Q: What does B3LYP give for rhombohedral InVC₂ (space group No. 160)?
A: The calculated minimum direct band gap is 2.213 eV.

Task: estimate the r²SCAN result for 1T-hafnium disulfide (space group No. 164).
Answer: calculated minimum direct band gap 1.871 eV

Q: What does PW91 give for orthorhombic LiBiI₄ (space group No. 74) ((001)-plane biaxial strain: +1%)?
A: The calculated minimum direct band gap is 1.775 eV.

Q: What does LDA give for cubic BaZrO3 (space group Pm-3m) (started as R3m)?
A: The calculated minimum direct band gap is 3.348 eV.
Experimentally, it has a smallest direct gap of 4.89 eV (cubic perovskite, UV-visible transmittance).

Task: estimate the HSE06@PBE result for tetragonal RbGaH₄ (space group No. 119).
Answer: calculated minimum direct band gap 4.924 eV

Task: estimate the PBEsol result for wurtzite lithium chloride ((0001)-plane biaxial strain: -1.6%).
Answer: calculated minimum direct band gap 5.959 eV
As measured, unstrained LiCl (rock salt, Fm-3m) has a band gap of 9.4 eV (mostly low-temperature values).

Task: estimate the LDA result for zinc-blende ZnS (space group F-43m).
Answer: calculated minimum direct band gap 1.970 eV
In experiments on it, the band gap is 3.66 eV (zincblende, 300 K).

Task: estimate the HSE03 result for monoclinic TiSe₂O₆ (space group No. 14) ((100)-plane biaxial strain: -3%).
Answer: calculated minimum direct band gap 3.704 eV